PBE run on (100) YMnSi surface (P4/nmm, tetragonal), 9.7 Å thick layer finished: DOS near E_F (about ±0.2 eV) = 0.813 states/eV per atom, electron spin polarization in an energy window around E_F = -10.82 %, maximum site-projected spin moment = 2.521 μ_B
PBE run on YAuGe (P63mc) (remark: doubtful) finished: DOS near E_F (about ±0.2 eV) = 0.141 states/eV per atom
PBEsol run on CuSe2 (Pa-3), (001) surface, 6.1 Å film finished: DOS near E_F (about ±0.2 eV) = 0.851 states/eV per atom
PBE run on CeCo2Si2 (I4/mmm), (100) surface, 3.9 Å film (remark: doubtful) finished: DOS near E_F (about ±0.2 eV) = 0.592 states/eV per atom
PBE run on RuIr2 (P-3m1, trigonal) finished: DOS near E_F (about ±0.2 eV) = 0.925 states/eV per atom, mean carrier speed at the Fermi energy = 6.278 10⁵ m/s
PBE run on Fe, (110)-oriented film, thickness: approx. 11 Å (remark: doubtful) finished: DOS near E_F (about ±0.2 eV) = 1.793 states/eV per atom
LDA run on MnFe (Pm-3m, cubic) finished: DOS near E_F (about ±0.2 eV) = 1.194 states/eV per atom, mean carrier speed at the Fermi energy = 2.977 10⁵ m/s, electron spin polarization in an energy window around E_F = 51.88 %, maximum site-projected spin moment = 1.616 μ_B
PBEsol run on (11-20) GdZnSi surface (P-6m2, hexagonal), 6.1 Å thick layer finished: DOS near E_F (about ±0.2 eV) = 0.678 states/eV per atom, electron spin polarization in an energy window around E_F = -20.54 %, maximum site-projected spin moment = 6.867 μ_B
rev-vdW-DF2 run on Hf2S2SeTe (Pm, monoclinic) finished: DOS near E_F (about ±0.2 eV) = 0.130 states/eV per atom
PBE run on Ag, (111)-oriented film, thickness: approx. 9 Å finished: DOS near E_F (about ±0.2 eV) = 0.301 states/eV per atom
PBE run on PtCu2 (I4/mmm, tetragonal) finished: DOS near E_F (about ±0.2 eV) = 0.363 states/eV per atom, mean carrier speed at the Fermi energy = 8.013 10⁵ m/s
WC run on (111) AuCu3-type ScPd3 surface, 9.1 Å thick layer finished: DOS near E_F (about ±0.2 eV) = 0.685 states/eV per atom
revPBE run on (11-20) TaNbC2 surface (P-6m2, hexagonal), 5.6 Å thick layer finished: DOS near E_F (about ±0.2 eV) = 0.268 states/eV per atom
r2SCAN run on (0001) Pb3Sn surface (P63/mmc, hexagonal), 14.1 Å thick layer finished: DOS near E_F (about ±0.2 eV) = 0.697 states/eV per atom
PBEsol run on (001) Ta2NbC3 surface (I4/mmm, tetragonal), 6.7 Å thick layer finished: DOS near E_F (about ±0.2 eV) = 0.364 states/eV per atom
PW91 run on (100) PdNiGe2 surface (Pmn21, orthorhombic), 7.1 Å thick layer finished: DOS near E_F (about ±0.2 eV) = 0.471 states/eV per atom
PBEsol run on (110) TaTiC2 surface (P4/mmm, tetragonal), 4.4 Å thick layer finished: DOS near E_F (about ±0.2 eV) = 0.363 states/eV per atom
LDA run on (11-20) trigonal Ti2C surface (R-3m, rhombohedral), 7.7 Å thick layer finished: DOS near E_F (about ±0.2 eV) = 0.979 states/eV per atom
PBE run on Re3Ir (I4/mmm, tetragonal) finished: DOS near E_F (about ±0.2 eV) = 0.735 states/eV per atom, mean carrier speed at the Fermi energy = 5.734 10⁵ m/s
PBEsol run on (11-20) α-CaGe2 surface, 6.0 Å thick layer finished: DOS near E_F (about ±0.2 eV) = 0.436 states/eV per atom
PBE run on MgW (Cmmm) finished: DOS near E_F (about ±0.2 eV) = 0.589 states/eV per atom
r2SCAN run on VC, (001)-oriented film, thickness: approx. 8 Å finished: DOS near E_F (about ±0.2 eV) = 0.584 states/eV per atom
LDA run on L12 Fe3Ga finished: DOS near E_F (about ±0.2 eV) = 0.765 states/eV per atom, mean carrier speed at the Fermi energy = 2.591 10⁵ m/s, electron spin polarization in an energy window around E_F = 6.45 %, maximum site-projected spin moment = 2.153 μ_B; vs experiment: Fe3Ga (Fm-3m): ordered moment = 1.7 μB (for Fe)
PW91 run on (001) C54-TiSi2 surface, 6.4 Å thick layer finished: DOS near E_F (about ±0.2 eV) = 0.882 states/eV per atom
PBE+D3(BJ) run on L10 AuCu (P4/mmm), (110) surface, 12.1 Å film (remark: doubtful) finished: DOS near E_F (about ±0.2 eV) = 0.252 states/eV per atom
PBE run on LiAg, (10-10)-oriented film, approx. thickness 8 Å, Zn instead of the outermost Li finished: DOS near E_F (about ±0.2 eV) = 0.445 states/eV per atom
LDA run on (100) MgInAl2Si2 surface (Pmn21, orthorhombic), 4.0 Å thick layer finished: DOS near E_F (about ±0.2 eV) = 0.502 states/eV per atom
PBEsol run on (11-20) NaMoSO surface (R3m, rhombohedral), 4.6 Å thick layer (remark: doubtful: the cells may differ in a second way, such as a distortion that only some of them made, so their differences needn't come from the stated change) finished: DOS near E_F (about ±0.2 eV) = 0.468 states/eV per atom
revPBE run on (001) TiSiGe surface (P2/c, monoclinic), 6.3 Å thick layer finished: DOS near E_F (about ±0.2 eV) = 0.468 states/eV per atom
PBE run on WMoN (P2/m) finished: DOS near E_F (about ±0.2 eV) = 0.562 states/eV per atom
PBE run on (100) Co2Cu surface (I4/mmm, tetragonal), 5.1 Å thick layer finished: DOS near E_F (about ±0.2 eV) = 0.889 states/eV per atom, electron spin polarization in an energy window around E_F = -60.80 %, maximum site-projected spin moment = 1.868 μ_B
PBEsol run on (0001) LiFe6Ge4 surface (R-3m, rhombohedral), 19.1 Å thick layer finished: DOS near E_F (about ±0.2 eV) = 0.755 states/eV per atom, maximum site-projected spin moment = 1.943 μ_B